CaCuV2O7 (P2/c): theory against experiment

### Volume
| source | value | notes |
|---|---|---|
| DFT (r2SCAN) | 13.73 Å³/atom | calculated |
| r2SCAN+U | 13.76 Å³/atom | calculated |
| experiment | 13.67 Å³/atom | diffraction |